Computed values

PET-OMat-S (machine-learned potential) run on Ni2Zn3Ge [Fd-3m], Pt substituting for Ni, 1 in 8 finished: substitution energy = -0.2 eV
SevenNet-0 (machine-learned potential) run on CaYS2 [P63/mmc], (11-20) surface, 5.8 Å film finished: surface energy = 0.8 J/m²
r2SCAN run on OsBa2HO6 [Cm, no. 8], neutral O vacancy (V(O)) (site 4 of 5), 30-site supercell, all Δμ = 0 relative to the elemental phases (remark: not the ground state; doubtful) finished: formation energy = 3.3 eV
HSE06 run on Ti2Se3 [P21/m, no. 11] (remark: doubtful: it includes the strain energy of another functional's geometry) finished: formation energy = -1.3 eV per atom
r2SCAN+rVV10 run on Pt3CoFe2 [P4/mmm, no. 123], Ni on the Co site (Ni(Co)), doped with 12.5% nickel finished: density of states within about 0.4 eV of the Fermi level = 0.682 states/eV per atom, spin polarisation near the Fermi level = -58.57 %, net spin moment of the cell = 75.6 μB, largest spin moment on one atom = 3.286 μB
HSE06 run on Zn4SSe3 [P-4m2, no. 115] finished: theoretical widest gap near the Fermi level = 2.584 eV, theoretical gap between filled and empty levels = 2.584 eV
r2SCAN run on (10-10)-oriented AlAgSe2 surface [R-3m, no. 166], d_slab = 6.4 Å finished: theoretical band gap = 0.3 eV; vs expt.: bulk AlAgSe2 (I-42d): band gap = 2.55 eV
r2SCAN run on Au2Cs3I [P4/mmm, no. 123], neutral Au vacancy (V(Au)), 24-atom simulation cell (remark: doubtful: the moment doesn't fit the electron count, so bands are partly filled on this k-mesh) finished: net spin moment of the cell = 0.833 μB, largest spin moment on one atom = 0.009 μB
HSE06 run on PtMg2SrSi [I4mm, no. 107] (remark: doubtful: it includes the strain energy of another functional's geometry) finished: formation energy = -0.6 eV per atom
PBEsol run on In2Zn2Mg2Sr [R-3m, no. 166] finished: lowest optical phonon at the zone centre (negative if imaginary) = 41.62 cm⁻¹
HSE06 run on Cu2BeSiS4 [I-42m, no. 121] finished: theoretical widest gap near the Fermi level = 2.757 eV, theoretical gap between filled and empty levels = 2.757 eV
PBEsol run on chalcopyrite GaAgSe2, Hg on the Ag site (Hg(Ag)), 1-in-10 replacement (remark: doubtful) finished: substitution energy = 0.7 eV
HSE06 run on SnSrS2 [Pmn21, no. 31] (remark: doubtful: it includes the strain energy of another functional's geometry) finished: formation energy = -1.3 eV per atom
HSE06 run on cubic antiperovskite Ca3GeO [Pm-3m], W substituting for Ca, 1 in 24 (remark: doubtful) finished: largest spin moment on one atom = 1.969 μB
r2SCAN run on SnIn2CdAs3P [Cm, no. 8] finished: shear modulus (Hill average) = 28.84 GPa, Young's modulus (Hill average) = 74.40 GPa, energy of mixing from CdIn2SnAs4 and CdIn2SnP4 in the I-42m structure = 2.448 meV/atom, Poisson's ratio (Hill average) = 0.290, longitudinal speed of sound in a polycrystal = 4.261 km/s, transverse speed of sound in a polycrystal = 2.318 km/s
optB86b-vdW run on Cu3Au-type SnPt3, Sb on the Sn site (Sb(Sn)), 1-in-8 replacement (remark: doubtful: it includes the strain energy of another functional's geometry) finished: substitution energy = 1.0 eV
vdW-DF-cx run on InSr2KBr6 [R3, no. 146], neutral antisite K on the Sr sublattice (K(Sr)) (site 2 of 2), 30-site supercell, all Δμ = 0 relative to the elemental phases (remark: doubtful: it includes the strain energy of another functional's geometry) finished: formation energy = 2.7 eV
rVV10 run on Hg2CdS3 [C2, no. 5], Ga on the Hg site (Ga(Hg)), 1-in-8 replacement finished: substitution energy = 0.0 eV
PBEsol run on SnPd2Ti, (110)-oriented film, ≈9 Å thick, Pd → Fe substitution at the outermost Pd sites (remark: doubtful) finished: work function = 4.1 eV
LDA run on (100)-oriented In5Ag4 surface [C2/m, no. 12], d_slab = 15.0 Å (remark: doubtful) finished: density of states within about 0.2 eV of the Fermi level = 0.361 states/eV per atom
LDA run on IrSr4S6 [R-3c, no. 167] (remark: doubtful: the average over energy may be far from the value at the Fermi level itself, and can even change the other way) finished: density of states within about 0.4 eV of the Fermi level = 0.554 states/eV per atom
PBEsol run on Ni2PtCo2 [C2/m, no. 12] finished: magnetic moment = 1.0 μB per atom
r2SCAN run on Heusler AlCo2Nb [Fm-3m, no. 225], Cd on the Nb site (Cd(Nb)), 1-in-8 replacement finished: lattice constant a = 5.930 Å, mean distance from the doped site to its 8 nearest neighbours = 2.649 Å, change in volume per atom = -0.017 %
HSE06 run on Zr3TiSb2As2 [P3m1], Hf substituting for Zr (site 2 of 3), 1 in 12 finished: density of states within about 0.4 eV of the Fermi level = 0.267 states/eV per atom